Calculated properties

Calculations on pretulite (scandium(III) phosphate) with optB88-vdW yield a lattice constant a of 6.607 Å and a c lattice constant of 5.829 Å. As measured, it has a = 6.573, c = 5.792 Å (powder X-ray diffraction).

With OFR2, we obtain for the thallium tantalum sulfide TlTaS3 [Pnma, no. 62] a lattice constant a of 9.200 Å, a unit cell dimension b of 3.487 Å and a c lattice constant of 14.268 Å. When it is measured, a = 9.228, b = 3.503, c = 14.209 Å (diffraction, on the paper's own axes).

Calculations on LiFePO4 (lithium iron(II) phosphate) [Pnma, no. 62] with RPBE yield a lattice constant a of 10.599 Å, a unit cell dimension b of 6.114 Å and a c lattice constant of 4.802 Å. As measured, LiFePO4 (Pnma) has a = 10.336, b = 6.007, c = 4.695 Å (powder X-ray diffraction, on the paper's own axes).

With r²SCAN, we obtain for cotunnite (PbCl2) [Pnma] a lattice constant a of 7.671 Å, a unit cell dimension b of 4.552 Å and a c lattice constant of 9.179 Å. As measured, it has a = 7.608, b = 4.525, c = 9.03 Å (on the paper's own axes).

Calculations on CsErZnTe3 [Cmcm] with LDA yield a lattice constant a of 4.266 Å, a unit cell dimension b of 16.352 Å and a c lattice constant of 11.284 Å. In experiments on CsErZnTe3 (Cmcm), a = 4.36, b = 16.706, c = 11.534 Å (153 K, diffraction, on the paper's own axes).

With RPBE, we obtain for NaLuS2 (sodium lutetium sulfide) [R-3m, no. 166] a lattice constant a of 3.952 Å and a c lattice constant of 20.388 Å. In the lab, it shows a = 3.891, c = 19.85 Å (300 K, diffraction).

With PBE+D3, we obtain for Cd4As2Br3 [Pa-3, no. 205] a lattice constant a of 12.648 Å. In the lab, it shows a = 12.625 Å (150 K, diffraction).

Calculations on H4B2O4 (tetrahydroxydiborane) [P21/c, no. 14] with optB88-vdW yield a lattice constant a of 7.247 Å, a unit cell dimension b of 7.652 Å, a c lattice constant of 6.907 Å and a unit-cell angle β of 114.56 °.